DFT results

crystal & space group & system & theory & remark & result & observed \\
\hline
CrFePtPd & #25 & - & LDA & - & density of states within about 0.4 eV of the Fermi level 1.009 states/eV per atom; largest spin moment on one atom 2.747 μB & - \\
TiFe6Ge6 & P6/mmm & - & PBE & - & density of states within about 0.4 eV of the Fermi level 0.891 states/eV per atom; spin polarisation near the Fermi level -17.48 %; largest spin moment on one atom 1.874 μB & ordered moment 1.68 μB (for Fe, 2 K, powder neutron diffraction) \\
gamma-Ag5Zn8 & - & +3% uniaxial strain along [111], other dimensions held & PBEsol & doubtful & density of states within about 0.4 eV of the Fermi level 0.199 states/eV per atom; energy relative to the unstrained cell 5.225 meV/atom & - \\
NbSn2 & Fddd & +1.2% uniaxial strain along [001] & LDA & - & density of states within about 0.4 eV of the Fermi level 0.535 states/eV per atom & - \\